Calculated properties

cristobalite-type BPO4 (space group I-4), -1% biaxial strain in the (001) plane
functional: GLLB-SC
theoretical Eg: 11.5 eV

orthorhombic Ta2NbWAl12 (space group Pmmm), at 20 GPa
functional: PBE
theoretical Eg: 0.0 eV

monoclinic GaAl2N3 (space group Cm)
functional: HSE06@PBE
theoretical Eg: 4.5 eV
expt.: GaAl2N3 (alloy, P63mc): band gap = 4.87 eV (film, optical transmittance and reflectance)

tetragonal CsPbBr2Cl (space group P4/mmm), +0.8% biaxial strain in the (100) plane
functional: WC
theoretical Eg: 1.6 eV
expt.: unstrained CsPbBr2Cl (alloy, Pnma): band gap = 2.59 eV

Ga5Al3Se8 (space group P3m1), +2% biaxial strain in the (0001) plane
functional: HSE06@PBE
theoretical Eg: 1.6 eV

orthorhombic HfO2 (space group Pca21)
functional: HSE06
theoretical Eg: 6.1 eV
expt.: HfO2 (phase not stated): band gap = 5.8 eV

LiNbS2 (space group P-6m2), -1.5% biaxial strain in the (0001) plane, other dimensions held
functional: PBEsol
theoretical Eg: 0.0 eV

Ag4I3Cl (space group Pm-3m)
functional: HSE06
theoretical Eg: 1.5 eV

monoclinic BaCaMg4As4 (space group P2/m), -2.4% biaxial strain in the (001) plane
functional: LAK
theoretical Eg: 1.5 eV

hexagonal Mn3Sn (space group P63/mmc), spins ferromagnetic
functional: PBEsol
theoretical Eg: 0.0 eV

rhombohedral Mg2HfGeO6 (space group R3), on the lattice of Mg2TiGeO6
functional: r2SCAN0
theoretical Eg: 7.7 eV

Mg4As2Te (space group P4/mmm)
functional: PBE+D4
theoretical Eg: 0.0 eV

K3B2Nb3O12 (space group P31m), +2.4% biaxial strain in the (0001) plane, other dimensions held
functional: PBE0@PBE
theoretical Eg: 4.8 eV

Sc2RuBiO6 (space group R3), -0.75% biaxial strain in the (0001) plane
functional: PBEsol
theoretical Eg: 0.0 eV

cubic V4AlTe8 (space group F-43m), on the lattice of Nb4AlTe8
functional: r2SCAN
theoretical Eg: 0.0 eV

MgAgP (space group Pnma), +3% biaxial strain in the (001) plane, other dimensions held
functional: HSE06
remark: doubtful: the step to a band edge, which was taken from another method's bands, may not hold here
theoretical Eg: 0.0 eV